[HSEsol] ZnFeRuY2 (Imm2): V/N = 19.6 Å³ per atom
[GGA-PBEsol] Ge (P21/m): V/N = 23.6 Å³ per atom; vs experiment: Ge (Fd-3m): volume = 22.64 Å³/atom (298 K, diffraction)
[rev-vdW-DF2] TlRb3Cl4 (I4/mmm), -1.5% equibiaxial strain in (100): V/N = 34.4 Å³ per atom
[SOGGA] AuCuLu10 (I4/mmm), +2.4% strain applied along the [001] axis: V/N = 25.4 Å³ per atom
[GGA-PBEsol] SnPb3S3Se (Pmmm): V/N = 25.8 Å³ per atom
[LDA] Rh2PdNi3Ca6 (Immm): V/N = 18.0 Å³ per atom
[r²SCAN] Ag8W (I4/mmm): V/N = 17.2 Å³ per atom
[MACE-MPA-0 (machine-learned potential)] ScK2RbCl6 (R-3), +1% strain applied along the [11-20] axis: V/N = 33.4 Å³ per atom
[rVV10] InBi3S6 (R3m), +4.5% equibiaxial strain in (0001): V/N = 26.8 Å³ per atom
[HSE] SrCsBr3 (Pnma): V/N = 40.4 Å³ per atom
[r²SCAN] GaNbO4 (I-4), -1% uniaxial strain along [110]: V/N = 24.9 Å³ per atom; vs experiment: unstrained GaNbO4 (C2): volume = 12.59 Å³/atom (diffraction)
[BEEF-vdW] PtNbS2Se2 (P-3m1) (remark: doubtful: it relaxed to a cell whose proportions differ from the given one's by over 8%): V/N = 23.2 Å³ per atom
[EAM (force field)] Pd2TiZr3 (Amm2) (remark: doubtful: it relaxed to a cell whose proportions differ from the given one's by over 8%): V/N = 19.9 Å³ per atom
[GGA-PBEsol] LaZnGa (Imm2): V/N = 21.6 Å³ per atom
[PET-MAD-S 1.6 (machine-learned potential)] CdSO4 (I-4): V/N = 17.1 Å³ per atom; vs experiment: CdSO4 (Pmn21): volume = 12.12 Å³/atom (diffraction)
[HSE] Ca3BaSi8 (R32): V/N = 22.4 Å³ per atom